Formula	Space group	System	Theory	Volume [Å³ per atom]	measured
NbN	I41md	-	PBE	11	NbN (Fm-3m): volume = 10.57 Å³/atom (diffraction)
CrSi2	P6_422	-	PBEsol	12	volume = 12.02 Å³/atom (diffraction)
cubic perovskite CsMgF3	-	-	MACE-MPA-0 (machine-learned potential)	15	-
CoNi3Si8	Pm-3m	-0.75% (001) biaxial strain	MACE-MPA-0 (machine-learned potential)	13	-
K2PbZnAs2	P-6m2	-	LDA	29	-
moschelite (HgI)	I4/mmm	+1.5% uniaxial strain along [100]	rev-vdW-DF2	36	unstrained HgI (I4/mmm): volume = 35.39 Å³/atom (diffraction)
GeSi2C2Sn	Imm2	external pressure of 9 GPa	r²SCAN	14	-
BiSbN2Cl2	Cmmm	-	RPBE	21	-